Calculated properties

YPo (space group Fm-3m) by r2SCAN => V/N 31.8 Å³/atom [experiment: volume = 30.53 Å³/atom (diffraction)]
Ge(SeO3)2 (space group P21/c) by the Bethe-Salpeter equation (on r2SCAN's bands) => BSE binding energy of the lowest singlet exciton 1.059 eV, exciton singlet–triplet splitting 883.8 meV, oscillator strength of the first bright exciton along its strongest polarization direction 6.5 per nm³, total oscillator strength density of the lowest-lying bright exciton 2.15 per nm³, energy difference ΔE between the first non-dark singlet state and the lowest singlet state 0.000 meV, splitting between the lowest singlet and the lowest bright exciton 0.000 meV
iridium ditelluride (space group P-3m1) by r2SCAN+D4 => V/N 24.4 Å³/atom [experiment: IrTe2 (C2): volume = 23.77 Å³/atom (100 K, diffraction)]
Cd4TeSe3 (space group Pmm2) by HSE06 => calculated lowest direct bandgap 1.28 eV, calculated band gap including spin-orbit coupling 1.14 eV
Pd-Ga compound Pd5Ga3 (space group Pbam) by r2SCAN => magnetic moment per atom 0.00 μB/atom
silver cadmium tin telluride (Ag2CdSnTe4) (space group I-4), (0 0 1) facet by r2SCAN => surface energy 0.35 J m⁻²
SrGa4O7 (space group C2/c), temperature: 300 by PBEsol => largest principal value of the PBEsol BTE lattice thermal conductivity tensor at 300 K 4.97 W/m·K, average κL at 300 K without isotope scattering (PBEsol, phonon BTE) 3.83 W/m·K, PBEsol-BTE ratio of four-phonon to total scattering for heat-transporting modes at T = 300 K 15.3 %, mean free path at which the normalised cumulative κph reaches 0.5 at 300 K in PBEsol BTE calculations 27.9 nm, lattice thermal conductivity along the a axis at 300 K from the Boltzmann transport equation with the PBEsol functional 3.44 W/m·K, κph,b (300 K, PBEsol BTE) 3.05 W/m·K
calcium thorium phosphide (CaTh3P4) (space group Cmmm) by r2SCAN+rVV10 => V/N 25.1 Å³/atom
Ruddlesden-Popper barium orthostannate (space group I4/mmm), temperature: 300, mass of: Sn, mass: 300.0 by Boltzmann equation in r2SCAN, with Sn's mass set to 300 => r2SCAN Boltzmann-transport lattice thermal conductivity κ_lat at 300 K, averaged over x, y and z, with the mass of one element artificially changed 6.20 W/m·K, phonon thermal conductivity κph in the highest-κ direction at 300 K, from the Boltzmann equation with r2SCAN and a modified mass for one element 7.02 W/m·K, minimum over directions of the lattice thermal conductivity κl at 300 K from r2SCAN Boltzmann transport with mass substitution on one element 4.55 W/m·K, ratio of κph along the most conductive direction to that along the least conductive at 300 K with one element assigned a different mass (Boltzmann transport, r²SCAN meta-GGA) 1.54, orientationally averaged lattice thermal conductivity κl at 300 K with monoisotopic elements and mass substitution on one species (Peierls–Boltzmann equation, r2SCAN) 6.25 W/m·K, mean fractional linewidth ⟨Γ/ω⟩ at T = 300 K from the phonon BTE (r2SCAN, one element assigned a different mass) 2.31 %
ordered In0.75Ga0.25P (space group P-43m) by derived from AMSET without the carriers' screening of phonons (r2SCAN's bands fitted to HSE06's, with spin-orbit coupling), and from the phonons' Boltzmann equation (r2SCAN) => peak p-type ZT at 600 K with the lattice thermal conductivity scaled from 300 K 0.112
Sc-Cu-Al compound Sc2CuAl3 (space group R-3m) by PBEsol => compression modulus 99 GPa
hafnium tin oxide (HfSnO4) (space group P2/c) by r2SCAN with the gap of HSE06, with independent particles => maximum principal index of refraction at λ = 532 nm 2.05
inverse spinel magnesium indium sulfide (space group Imma) by r2SCAN => electronic dielectric permittivity εel (r2SCAN meta-GGA) 6.18
Sr-Cu-In compound Sr2Cu2In (space group Immm), (0 0 1) facet by PBEsol => E_vac − EF 2.21 eV
V-Ru-Os compound V5Ru2Os (space group I4/mmm), (1 0 3) facet by r2SCAN+rVV10 => E_vac − EF 4.00 eV
AlCu2BSe4 (space group I-4) by DD-RSH-CAM with spin-orbit coupling => calculated band gap 2.99 eV
Li2SeO4 (space group R-3) by HSE06 => calculated lowest direct bandgap 6.32 eV, calculated band gap including spin-orbit coupling 6.27 eV
copper magnesium vanadium oxide (Cu3MgV4O14) (space group P1), temperature: 300 by PBEsol (remark: without scattering by spins) => largest principal value of the PBEsol BTE lattice thermal conductivity tensor at 300 K 1.90 W/m·K, average κL at 300 K without isotope scattering (PBEsol, phonon BTE) 1.55 W/m·K, lattice thermal conductivity along the a axis at 300 K from the Boltzmann transport equation with the PBEsol functional 1.52 W/m·K, κph,b (300 K, PBEsol BTE) 1.45 W/m·K, c-axis lattice thermal conductivity at 300 K (BTE, PBEsol) 1.87 W/m·K
Mn2CoGa (space group Imm2) by r2SCAN => D_calc 7.56 g/cm^3, formation energy ΔEcp relative to the most competing phases 40 meV per atom, cohesive energy per atom 3.74 eV/atom, N(EF) 0.29 per eV per atom
NaSr3NbO6 (space group R-3c) by BSE on r2SCAN => O K-edge linear dichroism 0.41 Mb, redshift of the first oxygen K-edge peak from the conduction band onset by the Bethe-Salpeter equation 2.0 eV
Ca-Au-Zn compound CaAu2Zn3 (space group P6/mmm) by r2SCAN => rigidity modulus 36 GPa, Young's modulus E 95 GPa
Zr(SO4)2 (space group Pnma) by r2SCAN+rVV10 => formation energy -2.10 eV/atom [experiment: formation enthalpy = -2217.1 kJ/mol (298 K)]
copper mercury aluminum telluride (CuHg2AlTe4) (space group I-4), temperature: 300 by r2SCAN+rVV10 => lattice contribution to the c-axis thermal conductivity at 300 K from Boltzmann transport theory at the r2SCAN level 1.28 W/m·K
lanthanum indium oxide (LaInO) (space group P4/nmm) by rev-vdW-DF2 => D_calc 6.34 g/cm^3, formation energy ΔEcp relative to the most competing phases 34 meV per atom, N(EF) 0.54 per eV per atom